DFT results

Compound & Symmetry & Case & experiment & Method & Remark & Result \\
\hline
CsAgO & I4/mmm, #139 & ε = +1.5% along [100], all other strain components zero & - & GGA-PBEsol & - & mean distance to the nearest neighbour 2.349 Å; shortest distance from Cs to its first shell of neighbours 2.967 Å; longest distance from Cs to its first shell of neighbours 3.084 Å \\
NaScSi2O6 pyroxene & - & - & volume = 11.38 Å³/atom (diffraction) & MACE-MPA-0 (machine-learned potential) & - & volume 11.8 Å³/atom \\
zircon-type ScPO4 & I41/amd & +1% biaxial strain in the (001) plane, other dimensions held & - & GGA-PBEsol & - & hole mass (harmonic mean over directions) 2.455 m_e; energy relative to the unstrained cell 1.662 meV/atom; mean in-plane stress, positive in tension 3.077 GPa \\
rock-salt potassium iodide & - & under 3 GPa & KI (NaCl structure, Fm-3m) at ambient pressure: electron mass = 0.398 m_e (band mass, not polaron mass) & r²SCAN & doubtful & mean electron effective mass 0.32 m_e \\
ordered MoS0.5Se1.5 & - & 2D sheet, uniaxially strained by -3% along a shortest lattice vector & - & HSE06@PBE & doubtful & electron affinity 3.27 eV \\
In4AlN3As2 & R3m & - & - & PET-MAD-S 1.6 (machine-learned potential) & - & volume 18.7 Å³/atom \\
ordered Hf0.8Zr0.2N & Immm, #71 & +0.5% biaxial strain parallel to (001) & - & r²SCAN & - & density of states within about 0.2 eV of the Fermi level 0.281 states/eV per atom; energy relative to the unstrained cell 0.857 meV/atom; mean in-plane stress, positive in tension 2.609 GPa \\
Fe2PdNiB4 & Pm, #6 & - & - & DFT-LDA & - & theoretical band gap 0.00 eV \\
molybdenum(IV) telluride & Pnnm, #58 & - & - & GGA-PBEsol & doubtful & density of states within about 0.2 eV of the Fermi level 0.286 states/eV per atom \\
SiO2 & P1 & -3.6% biaxial strain in the (001) plane & unstrained SiO2 (P42/mnm): optical gap = 8.75 eV (single crystal, 290 K, optical absorption threshold) & GLLB-SC & - & theoretical smallest direct gap 10.28 eV \\
hafnium germanate & P-4m2, #115 & - & - & SCAN & - & mean electron effective mass 0.27 m_e \\
rock-salt titanium mononitride & Fm-3m, #225 & +3.6% biaxial strain parallel to (001) & - & MEAM (force field) & - & energy relative to the unstrained cell 47.12 meV/atom; mean in-plane stress, positive in tension 20.05 GPa \\